Simulation summary

- francium lithium promethium iodide (Fr2LiPmI6) (space group #225): r2SCAN+rVV10 electron effective mass mn* (density of states) 3.5 m_0, conduction-band effective DOS at 300 K 1.6e+20 cm^-3, energy offset of the second conduction band from the first 0.00 eV, hole eff. mass 1.2 m_0, valence-band density-of-states effective mass 5.1 m_0, effective density of states in the valence band at 300 K 2.9e+20 cm^-3
- palladium aluminum silicide (PdAlSi) (space group #216): r2SCAN meta-GGA (remark: metallic, and in good metals electrons carry most of the heat) B/G 4.20, longitudinal elastic wave velocity (vl) 5.80 km s⁻¹, speed of sound (transverse waves) 2.46 km s⁻¹, average elastic wave velocity vm 2.78 km s⁻¹, TD 328 K, minimal lattice thermal conductivity (k_min) 0.93 W/mK
- intermetallic SrCu6Zn6 (space group #71): r2SCAN meta-GGA distance between nearest copper atoms 2.44 Å, Cu–Zn nearest-neighbor distance 2.51 Å, distance between nearest zinc atoms 2.59 Å, Sr–Zn nearest-neighbor distance 3.05 Å
- CeNbO4Cl (space group #12): r2SCAN meta-GGA average Bader volume of Ce 15.7 Å3, average Bader volume of Nb 11.5 Å3, average Bader volume of O 16.3 Å3, average Bader volume of Cl 31.5 Å3
- scandium germanide (Sc2Ge3) (space group #71): r2SCAN meta-GGA distance between nearest germanium atoms 2.49 Å, Sc–Ge nearest-neighbor distance 2.86 Å
- tantalum iron silicide (Ta4FeSi3) (space group #140): r2SCAN meta-GGA average Bader volume of Ta 14.7 Å3, average Bader volume of Fe 12.0 Å3, average Bader volume of Si 16.2 Å3
- strontium platinum aluminum germanide (Sr2Pt4AlGe3) (space group #115): r2SCAN meta-GGA avg. Bader charge (Sr) 1.42 e, avg. Bader charge (Pt) -1.38 e, avg. Bader charge (Al) 1.83 e, avg. Bader charge (Ge) 0.28 e
- lanthanum rhodium germanide (LaRhGe2) (space group #63): r2SCAN meta-GGA interband ε2 at 3 eV 9.8, interband ε2 at 5 eV 8.9
- barium silver sulfide (BaAgS5) (space group #15): r2SCAN+rVV10 interband ε2 at 3 eV 2.8, interband ε2 at 5 eV 5.1
- CsCo2AsBr8 (space group #148): r2SCAN+U+rVV10 4p-projected electron count per As site in the occupied bands 2.4, 4p-projected electron count per Br site in the occupied bands 5.4, centre of gravity of the occupied Br 4p states with respect to the top of the valence band -1.86 eV
- SrCo2P2N (space group #139): r2SCAN meta-GGA P–N nearest-neighbor distance 1.71 Å, Co–P nearest-neighbor distance 2.19 Å, Sr–N nearest-neighbor distance 2.66 Å
- SrCuPdF6 (space group P312): r2SCAN meta-GGA energy above the ground-state hull 66 meV atom⁻¹, cohesive energy (E_coh) 4.12 eV/atom, density ρ 4.57 g/cm³
- rubidium plutonium chloride (RbPu2Cl7) (space group #65): r2SCAN+rVV10 mean atomic volume 32 Å^3/atom
- rubidium plutonium chloride (Rb2PuCl5) (space group #62): r2SCAN+U enthalpy of formation -2.4 eV/atom
- Bi4Si3O12 (space group #220): HSE06 hybrid DFT calculated minimum direct energy gap 5.40 eV, bandgap calculated with spin–orbit coupling (SOC) 4.73 eV, calculated lowest direct bandgap including spin-orbit interaction 4.79 eV; vs expt.: optical gap = 4.35 eV (single crystal, transmission cut-off wavelength)
- Np2AsH2S (space group #164): r2SCAN meta-GGA Fermi-level density of states g(EF) in the presence of SOC 0.87 per eV per atom
- intermetallic TiCoAl (space group #62): r2SCAN meta-GGA width of the photon-energy range with hyperbolic dispersion 0.00 eV, interband ε2 averaged over 800–2500 nm 44
- C15H15NO3S (space group P-1): r2SCAN+rVV10 average Bader volume of C 10.5 Å3, average Bader volume of H 6.3 Å3, average Bader volume of O 17.5 Å3, average Bader volume of N 13.3 Å3, average Bader volume of S 5.7 Å3
- BaMn(PO4)2 (space group P-3): HSE06 hybrid DFT calculated minimum direct energy gap 3.72 eV
- intermetallic ScHf5Co6 (space group #71): r2SCAN meta-GGA Fermi-level density of states 0.36 per eV per atom
- magnesium molybdenum fluoride (MgMoF6) (space group #163): r2SCAN+U net magnetic moment μ 0.0 μ_B/atom
- Pb(OH)I (space group Pnma): r2SCAN meta-GGA stiffness matrix element C11 35.4 GPa, stiffness matrix element C12 16.7 GPa, stiffness matrix element C13 16.5 GPa, stiffness matrix element C22 53.0 GPa, stiffness matrix element C23 15.8 GPa, stiffness matrix element C33 39.5 GPa
- Zr2CO (space group #15): r2SCAN meta-GGA color coordinate L* 85, CIE a* -3, CIELAB b* 22, metric chroma C*ab 22
- Sc6AsN2S3 (space group C2/m): r2SCAN meta-GGA interband ε2 at 0.5 eV 29, interband ε2 at 0.75 eV 36, interband ε2 at 1 eV 13, interband ε2 at 1.25 eV 8.2, interband ε2 at 1.5 eV 6.9, interband ε2 at 2 eV 5.4